Computed values

With SCAN, we obtain for TeAsI (space group C2/m) an electron band mass of 0.24 m_e.
Calculations on CuGa2SiO6 (space group P-6m2) with LDA yield a D(E) averaged from about 0.2 eV below to about 0.2 eV above EF of 0.209 states/eV per atom.
With PBE0, we obtain for MgTlAlTe4 (space group I-4) (at the lattice parameters of MgInAlTe4) a calculated min. direct gap of 2.136 eV.
Calculations on Zr2Ag (space group Cmmm) with PBEsol yield a ΔHf of 0.02 eV atom⁻¹.
With r2SCAN+SOC, we obtain for SnHfMoS6 (space group P3m1) a D(E) averaged from about 0.2 eV below to about 0.2 eV above EF of 0.195 states/eV per atom.
With GAM, we obtain for ordered In0.6Al0.4P (space group C2/m) a D(E) averaged from about 0.2 eV below to about 0.2 eV above EF of 0.438 states/eV per atom.
With MS2, we obtain for BaAgSn6 (space group P4/mmm) a D(E) averaged from about 0.2 eV below to about 0.2 eV above EF of 0.419 states/eV per atom.
With PBEsol, we obtain for La6GdSe8 (space group Fm-3m) a bulk elastic modulus of 65 GPa.
Calculations on Ta4Mo3 (space group I4mm) with PBEsol yield a ΔHf of -0.13 eV atom⁻¹.
With SCAN, we obtain for WPb3S4Se4 (space group R3m) an optical transition energy (median) of 2.228 eV.
With PET-MAD-S 1.6 (machine-learned potential), we obtain for LiAgAl2Se4 (space group I-42m) (remark: without LO-TO splitting) a highest optical phonon frequency at Γ of 412 cm⁻¹.
With HSEsol, we obtain for AgAu7CuSn2 (space group Cm) (-1.5% uniaxial strain along [100]) a calculated band-gap energy of 0.00 eV.
With MACE-MPA-0 (machine-learned potential), we obtain for NbFeBC (space group P4/nmm) a lowest Γ-point phonon frequency excluding acoustic modes (imaginary reported as negative) of 91.45 cm⁻¹.
Calculations on Sr3RuS6 (space group R-3c) with r²SCAN yield a V/N of 22.6 A^3/atom.
Calculations on Cu7Ge (space group Fm-3m) with HSE06 (remark: doubtful: it includes the strain energy of another functional's geometry) yield a ΔHf of 0.00 eV atom⁻¹.
With SG4, we obtain for Cd2GeO4 (space group I-42d) a V/N of 14.4 A^3/atom. In the lab, Cd2GeO4 (Pnma) shows a volume of 13.54 Å³/atom (diffraction).
Calculations on YAlTa2O8 (space group I-4) with r²SCAN yield a V/N of 10.8 A^3/atom.
Calculations on MgInCoCl6 (space group P312) with PBEsol yield a harmonic mean of the directional hole effective masses of 0.345 m_e.
Calculations on Co2CuIn (space group P4/mmm) with MACE-MPA-0 (machine-learned potential) (remark: doubtful: it relaxed to a cell whose proportions differ from the given one's by over 8%; without LO-TO splitting) yield a highest optical phonon frequency at Γ of 219 cm⁻¹.
With PBEsol+DMFT, we obtain for TaRh2B4 (space group Immm) (on the lattice of TaCo2B4) a calculated band-gap energy of 0.00 eV.
Calculations on Nb2C (space group P-3m1) ((11-20) biaxial strain, ε∥ = +2%, ε⊥ = 0) with HSE06 yield a D(E) averaged from about 0.2 eV below to about 0.2 eV above EF of 0.221 states/eV per atom, a ⟨vF⟩ of 3.487 10⁵ m/s, a strain energy of 18.80 meV per atom and a mean in-plane stress (negative in compression) of 10.47 GPa.
With r²SCAN, we obtain for AgTl5 (space group P4/mmm) a bulk elastic modulus of 35 GPa.
Calculations on C6H4ClNO2 (space group P-1) (external pressure of 1.5 GPa) with rVV10 (remark: doubtful: two programs disagree under rVV10) yield a harmonic mean of the directional hole effective masses of 2.841 m_e.
With SevenNet-l3i5 (machine-learned potential), we obtain for TiMnSb (space group P4/nmm) (+3.38% shear strain between [001] and [100]) a strain energy of 0.633 meV per atom and a stress in shear of 0.347 GPa.